Fe4N [#221], +1% uniaxial strain parallel to [001]; DFT-PBEsol (remark: doubtful); magnetization M: 1.60 μ_B/atom [observed: unstrained Fe4N (Pm-3m): saturation moment per atom = 1.77 μB]
beta-Si3N4 [P63/m], +3.6% uniaxial strain along [1-100], other dimensions held; CHGNet 0.3.0 (machine-learned potential); ΔE vs. the undeformed cell: 13.74 meV/atom; stress along the uniaxial loading direction (positive for tension): 10.91 GPa
Li6NiCl8 [Fm-3m]; DFT-PBE; E_form: -1.60 eV/atom
Cs4CuNiF8 [#123]; DFT-r2SCAN; magnetization M: 0.21 μ_B/atom
B5NP4 [#8], -1% uniaxial strain parallel to [010]; PET-OMat-S (machine-learned potential); ΔE vs. the undeformed cell: 1.188 meV/atom; stress along the uniaxial loading direction (positive for tension): -3.704 GPa
1T-HfS2; HSE03; calculated minimum direct band gap: 2.486 eV
Cu3AsSe4 [I-42m]; WC; electronic DOS in a window of about ±0.2 eV centered on the Fermi energy: 0.303 states/eV per atom
Au2ZnSiS4 [I-42m]; BLYP; CBM effective mass: 0.10 m_0
BaHfO2 [R3m]; DFT-PBEsol; average vF: 1.982 10⁵ m/s
MoSeTe [#160]; PBE+D3(BJ); volume per atom: 21.9 Å³ per atom
Pb2ZrTiO6 [#123]; DFT-PBE; volume per atom: 13.6 Å³ per atom
L12 LuAl3 [#221], (001) biaxial strain, ε = -1%; DFT-r2SCAN; calculated bandgap energy: 0.00 eV [observed: unstrained LuAl3 (Pm-3m): band gap = 0 eV (a metal, no gap)]